Experiment gives Cr3Ga (Pm-3n) a formation enthalpy of -47.1 kJ/mol, or -0.122 eV per atom (give or take 0.019, by high-temperature direct synthesis calorimetry). According to DFT-LDA, A15 Cr3Ga has an E_f of -0.1 eV atom⁻¹. At the HISS level, antifluorite sodium selenide (on the r2SCAN+rVV10 structure) shows a calculated band gap of 3.5 eV. Measurements on KIO3 (P1) find an optical gap of 4.02 eV (single crystal, 298 K, optical absorption edge). At the DFT-LDA level, rhombohedral potassium iodate shows a calculated band gap of 1.8 eV. Measurements on NaI (Fm-3m) find a volume of 33.90 Å³/atom (diffraction). At the BEEF-vdW level, B1 sodium iodide shows a cell volume per atom of 35 A^3/atom. In experiments on Rh (Fm-3m), the longitudinal speed of sound is 6.19 km/s, the transverse speed of sound is 3470 m/s and the Debye temperature is 512 K (compiled low-temperature limit). According to r2SCAN meta-GGA, Rh (Fm-3m) has a longitudinal sound velocity of 6.34 km s⁻¹, a S-wave velocity VS of 3.61 km s⁻¹ and a T_Debye of 497 K. When BaTiO3 (P4mm) is measured, the bulk modulus is 162 GPa. According to HSE06+D3, Reuss's bound, as under hydrostatic pressure, tetragonal BTO has a compression modulus of 138 GPa. In experiments on Cr3C2 (Pnma), the formation enthalpy is -88.8 kJ/mol (orthorhombic, 298 K). At the vdW-DF3-opt2 level, orthorhombic chrome carbide shows an E_f of -0.2 eV atom⁻¹. At the vdW-DF-cx level, CsLaP4O12 (P21) shows a length of lattice vector a of 7.241 Å, a lattice parameter b of 9.318 Å, a c lattice constant of 8.855 Å and a crystallographic angle β of 99.34 degrees. When Co2VGa (Fm-3m) is measured, the saturation moment per atom is 0.487 μB (L2_1). At the vdW-DF2 level, Heusler Co2VGa shows a net magnetic moment μ of 0.5 Bohr magnetons per atom. Experimentally, CePt2 (Fd-3m) has a = 7.73 Å (MgCu2 type (C15), X-ray diffraction). According to revPBE, CePt2 (Fd-3m) has a length of lattice vector a of 7.811 Å. Experiment gives NaCrSi2O6 (C2/c) a volume of 10.47 Å³/atom (diffraction). According to r2SCANh, ureyite (NaCrSi2O6) has a cell volume per atom of 10 A^3/atom. In experiments on CoS2 (Pa-3), the ordered moment is 0.9 μB (pyrite type, for Co, neutron diffraction and NMR). At the OFR2 level, cattierite (cobalt disulfide) shows a site-resolved spin magnetic moment of Co of 0.94 μ_B. As measured, Cr2O3 (R-3c) has a band gap of 3.3 eV (crystalline). At the mBJ level, eskolaite (chromium(III) oxide) (on the r2SCAN+U structure) shows a calculated band gap of 3.8 eV. According to HSEsol, L21 Pd2ZrSn has an E_f of -0.9 eV atom⁻¹. When PbF2 (Fm-3m) is measured, the zone-centre TO phonon is 102 cm⁻¹ (fluorite, infrared-active F1u mode). According to r2SCAN0, β-lead(II) fluoride has a frequency of the q = 0 transverse optical mode of 98.6 cm^-1. At the HSE06+D3 level, tetragonal potassium superoxide shows a site-resolved spin magnetic moment of O of 0.30 μ_B.